Calculations on tantalum(V) oxide (space group C2/m) (uniaxial strain ε = +1.6% along [001]) with hybrid DFT (HSE06) yield a volume of 18.2 Å3/atom. When unstrained Ta2O5 (Pmmm) is measured, the volume is 12.73 Å³/atom (diffraction).